First-principles data

rev-vdW-DF2 run on wurtzite ZnTe (P63mc), -1.2% biaxial strain in the (10-10) plane finished: average volume per atom = 29 Å³ per atom; vs experiment: unstrained ZnTe (P63mc): volume 27.59 Å³/atom (diffraction)
HSE run on RbCdSb (P63/mmc), on the lattice of CsCdSb finished: calculated E_g = 0.5 eV
MACE-MPA-0+D3(BJ) (machine-learned potential) run on Cd4SnTe5 (R3m) finished: average volume per atom = 37 Å³ per atom
PET-OMat-S (machine-learned potential) run on Y4RuCo (I422), fixed Sc4RuCo cell finished: lowest zone-centre optic mode frequency (negative when imaginary) = 90.92 cm-1
r²SCAN run on AgCd2GaO4 (Pmn21) finished: ρ_calc = 6.493 g/cm³, mean distance to the closest neighbouring atom = 1.987 Å, lattice parameter a = 7.274 Å, lattice parameter b = 5.845 Å, cell length c = 5.611 Å, avg. NN distance at the O site (4 neighbors) = 2.153 Å
SCAN+rVV10 run on B4 ZnO finished: average volume per atom = 12 Å³ per atom; vs experiment: volume 11.90 Å³/atom (298 K, diffraction)
MACE-MPA-0 (machine-learned potential) run on Zr3Ni (P4/mmm) finished: compression modulus = 108 GPa
TPSS run on In6BiSb2Te2Se (C2/m) finished: density of electronic states g(E) within roughly 0.4 eV on either side of the Fermi level = 0.382 states/eV per atom
HSE run on Ni3B (R-3c), fixed Ni3C cell finished: lowest zone-centre optic mode frequency (negative when imaginary) = 68.35 cm-1
GGA-PBEsol run on NaYSeTe (I212121), ε_biax = -0.8% in the (001) plane (remark: doubtful: it relaxed to a cell whose proportions differ from the given one's by over 8%) finished: calculated E_g = 2.0 eV
r²SCAN run on RuSn2 (I4/mcm) finished: lowest zone-centre optic mode frequency (negative when imaginary) = 80.72 cm-1
r²SCAN run on LiHfIrSi (F-43m) finished: direction-averaged lattice contribution to the thermal conductivity at 300 K = 13.29 W/mK, directionally averaged lattice thermal conductivity at 300 K without isotope scattering = 13.41 W/mK
PET-MAD-S 1.6 (machine-learned potential) run on Y2Rh4Al3Ga (Amm2) finished: compression modulus = 123 GPa
HSE run on GaAl5N6 (P31m) finished: calculated E_g = 5.2 eV
PET-OMat-S (machine-learned potential) run on B2AsN (P-4m2), external pressure of 8 GPa finished: average volume per atom = 9 Å³ per atom
HSE run on W2SeO5 (I4/mmm) finished: density of electronic states g(E) within roughly 0.4 eV on either side of the Fermi level = 0.273 states/eV per atom, Hill shear modulus = 104.7 GPa, modulus of elasticity (Hill average) = 270.2 GPa, highest Γ-point phonon frequency of the simulation cell = 866.0 cm-1, ν_VRH = 0.290, aggregate compressional wave velocity V_P = 7.081 km/s
GGA-PBEsol run on SbCrF6 (R-3) finished: Hill shear modulus = 19.24 GPa, modulus of elasticity (Hill average) = 38.24 GPa, C11 = 34.05 GPa, C12 = -14.47 GPa, C13 = 13.00 GPa, C33 = 50.08 GPa
GGA-PBEsol run on TaRuAl (P-62m) finished: bulk resistivity at room temperature = 110 μΩ·cm
r2SCAN+D3(BJ)-ATM run on wurtzite GaP (P63mc), +0.75% biaxial strain in the (10-10) plane (remark: without LO-TO splitting) finished: top zone-centre optical mode = 373 cm-1; vs experiment: unstrained GaP (F-43m): highest zone-centre phonon 366 cm⁻¹ (300 K, infrared reflectivity)
GGA-PBEsol run on K2NaOI (P4/mmm) (remark: doubtful) finished: orientationally averaged electronic relative permittivity ε_r,∞ = 3.475, direction-averaged lattice contribution to the thermal conductivity at 300 K = 1.418 W/mK, κ_lat ⊥ c at 300 K = 1.147 W/mK, lattice thermal conductivity in the c direction at 300 K = 1.959 W/mK, directionally averaged lattice thermal conductivity at 300 K without isotope scattering = 1.419 W/mK, static refractive index n(0) averaged over directions = 1.864
HISS run on Fr5CuO2Te (P4/mmm) finished: average volume per atom = 40 Å³ per atom
r2SCAN+D3(BJ)-ATM run on CuGaC4N4 (P-43m) finished: formation energy from the elements = 0.3 eV per atom
r²SCAN run on BiAlS3 (P21/m) (remark: doubtful) finished: electron band mass = 0.36 m₀
EAM (force field) run on MoPt2-type WPt2, ε_biax = +3% in the (001) plane (remark: without LO-TO splitting) finished: top zone-centre optical mode = 141 cm-1